According to PBEsol, the (0001) surface of hexagonal Na3Bi (P63/mmc) (14.4 Å film) has an EA of 2.80 eV. According to revPBE, the (001) facet of NbTaSc$_2$O$_8$ (#71) (t$_{film}$ = 3.4 Å) has an EA of 3.85 eV. At the PBE level, the (010) facet of Zn$_2$MgS$_3$ (#8) (t$_{film}$ = 17.2 Å) shows an EA of 3.20 eV. At the PBEsol+U level, the (100) surface of NaLaTi2O6 (I-42m) (8.2 Å film) shows an EA of 3.42 eV. At the PBE level, the (110) facet of zinc blende GaP (#216) (t$_{film}$ = 7.7 Å) shows an EA of 4.15 eV. As measured, the (110) surface of GaP (F-43m) has an electron affinity of 3.74 eV ((110) face, photoemission ionisation energy less the band gap). At the HSE06@PBE level, the (010) surface of orthorhombic MgSiN2 (Pna21) (16.2 Å film) shows an EA of 2.14 eV. At the optB88-vdW level, a (110)-cut slab of CdTe (≈14 Å thick, Te → Se substitution at the outermost Te sites) shows an EA of 4.42 eV. According to PBE, the (001) surface of monoclinic GaAlO3 (C2/m) (5.6 Å film) has an EA of 4.54 eV. According to revPBE+D3(BJ), a sheet of BiSb3Se2Te4 (Cm) (1 layer) has an EA of 4.20 eV. At the HSE06@PBE level, a nanosheet of CdI2-type SnSe$_2$ (2L) shows an EA of 5.11 eV. Experiment gives SnSe2 (P-3m1) an electron affinity of 5.18 eV (n-type). According to PBE+D3(BJ), a nanosheet of GaS (#187) (2L) has an EA of 3.82 eV. At the PBE level, the (10-10) surface of 6H-ZnS (P63mc) (11.1 Å film) shows an EA of 4.20 eV. Measurements on ZnS (phase not stated) find an electron affinity of 3.9 eV (300 K). According to PBE0@PBE, a (010)-cut slab of Ga$_2$Se$_3$ (≈12 Å thick, Se → Te substitution at the outermost Se sites) has an EA of 3.48 eV. According to PBEsol, the (110) surface of SnSiGe2 (I-42d) (8.3 Å film, hydrogen-capped) has an EA of 3.59 eV. At the revPBE+D3(BJ) level, the (11-20) facet of GaInPAs (#160) (t$_{film}$ = 8.3 Å) shows an EA of 3.79 eV. According to LDA, the (100) facet of gamma-TaNO (t$_{film}$ = 6.2 Å) has an EA of 5.27 eV.